Computed values

| compound | space group | method | E_form [eV/atom] | observed |
|---|---|---|---|---|
| Mg₂IrPt | Fm-3m | PBEsol | -0.5 | - |
| Hg₃SnF₆ | R-3 | r2SCAN+rVV10 | -1.9 | - |
| NaAlSi3 | I4mm | PBEsol | 0.1 | - |
| Rh₅Zn₂In₃₃Ga₄ | P4 | r2SCAN | -0.2 | - |
| Ta₂BS₂ | P-3m1 | PBE | -1.0 | - |
| A15 Nb₃Au | - | r2SCAN | -0.1 | - |
| NaSc(SO₄)₂ | R3 | r2SCAN+rVV10 | -2.2 | - |
| S₄O₁₁ | P1 | r2SCAN+rVV10 | -1.1 | - |
| AgMgF₃ | R-3 | r2SCAN+rVV10 | -2.7 | - |
| K₂PdAs₂ | Cmcm | r2SCAN | -0.6 | - |
| NbO₂(CNO) | P1 | r2SCAN+rVV10 | -1.2 | - |
| K2BeSiO4 | I-4 | r2SCAN | -2.7 | - |
| alpha-NaFeO2-type SrHfN2 | R-3m | r2SCAN | -1.6 | - |
| CaB₃C₂N | Amm2 | HSE06 | -0.6 | - |
| Rb₂K₂ZnSb₂ | R-3m | r2SCAN+rVV10 | -0.5 | - |
| Mg₂ZnIn | Fm-3m | r2SCAN | -0.1 | - |
| CaYN₃ | Cm | r2SCAN | -1.1 | - |
| Bi₂IBr | C2/m | r2SCAN+D4 | -0.4 | - |
| Li₂MgGa | F-43m | r2SCAN | -0.3 | - |
| GaPH2I2 | C2221 | r2SCAN | -0.4 | - |
| NbFeB3 | Cmcm | PBEsol | -0.7 | - |
| Y3In5 | Cmcm | r2SCAN | -0.6 | - |
| CsSnCl₃ | R3m | r2SCAN+rVV10 | -1.7 | - |
| Bi₂WO₆ | Fmm2 | r2SCAN+U | -1.8 | Bi2WO6 (Pca21): formation enthalpy -1441 kJ/mol (oxide-melt solution calorimetry) |